{"formula": "BaCuO2", "sg": "Cmmm", "xc": "r2SCAN meta-GGA", "volume [Å³ per atom]": 15}
{"formula": "Lu6O12Te", "sg": "R-3", "case": "at the lattice parameters of Bi6TeO12", "xc": "DFT (PBEsol)", "orientationally averaged effective hole mass (harmonic average) [m₀]": 3.910, "G_VRH [GPa]": 45.41, "VRH Young's modulus [GPa]": 110.1, "C11 [GPa]": 100.6, "C12 [GPa]": 24.99}
{"formula": "BeHg3S4", "sg": "P-43m", "case": "pressurized to 2 GPa", "xc": "DSH", "strong-absorption edge at α = 10 × 10⁴ cm⁻¹ [eV]": 2.822, "optical reflectivity at a wavelength of 589 nm [%]": 23.89, "real part of the complex refractive index at 589 nm": 2.893, "589 nm extinction coefficient": 0.222, "real part of the complex refractive index at 193 nm": 2.671, "193 nm extinction coefficient": 1.050}
{"formula": "AlNbO6Pb2", "sg": "Fm-3m", "xc": "BEEF-vdW", "remark": "without LO-TO splitting", "ω_max(Γ) [cm-1]": 768}
{"formula": "As3BIn4P2", "sg": "R3m", "xc": "r2SCAN meta-GGA", "D(E) averaged from about 0.2 eV below to about 0.2 eV above E_F [states/eV per atom]": 0.033}
{"formula": "Ti2Nb4Ni9", "sg": "Cm", "xc": "DFT (PBEsol)", "volume [Å³ per atom]": 13}
{"formula": "La2NiO4", "sg": "I4/mmm", "case": "uniaxial [001] strain of +4.5%", "xc": "LDA+U", "remark": "not the ground state", "magnetic moment [μB/atom]": 0.3}
{"formula": "NaCdF3", "sg": "R3c", "xc": "DFT (PBEsol)", "volume [Å³ per atom]": 14}
{"formula": "Bi2O6Sr", "sg": "P-31m", "case": "pressurized to 7.5 GPa", "measured": "Bi2O6Sr (P-31m) at ambient pressure: volume 15.77 Å³/atom (diffraction)", "xc": "MS-PBEl", "volume [Å³ per atom]": 15}
{"formula": "BaN3Ru", "sg": "Cmcm", "xc": "r2SCAN meta-GGA", "D(E) averaged from about 0.2 eV below to about 0.2 eV above E_F [states/eV per atom]": 0.307}
{"formula": "CCl2Lu2", "sg": "R-3m", "case": "pressurized to 3 GPa", "xc": "r²SCAN+D3(BJ)", "remark": "doubtful", "m_e* [m₀]": 0.49}
{"formula": "Cu2ZnGeSTe3", "sg": "Cm", "xc": "MACE-MPA-0 (machine-learned potential)", "bulk elastic modulus [GPa]": 48}
{"formula": "AlCo5", "sg": "P-62m", "case": "under biaxial strain of -2% in the (0001) plane", "xc": "r2SCAN meta-GGA", "magnetic moment [μB/atom]": 1.4}
{"formula": "ordered Sn0.5Ge0.5Se", "sg": "Pm", "case": "uniaxial [010] strain of -1.5%", "xc": "rev-vdW-DF2", "orientationally averaged effective hole mass (harmonic average) [m₀]": 0.272, "energy relative to the unstrained structure [meV/atom]": 0.932, "σ_uniaxial (tensile > 0) [GPa]": -0.725}
{"formula": "Pd2Si", "sg": "I4/mmm", "case": "+2.25% [100]/[001] shear strain", "xc": "r2SCAN meta-GGA", "remark": "doubtful", "d_max from Pd to its first coordination shell [angstrom]": 2.967}
{"formula": "C10H2I2O2S2", "sg": "P21/c", "case": "at 4.5 GPa", "measured": "C10H2I2O2S2 (P21/c) at ambient pressure: volume 16.37 Å³/atom (93 K, diffraction)", "xc": "HSE06+D3(BJ)", "volume [Å³ per atom]": 13}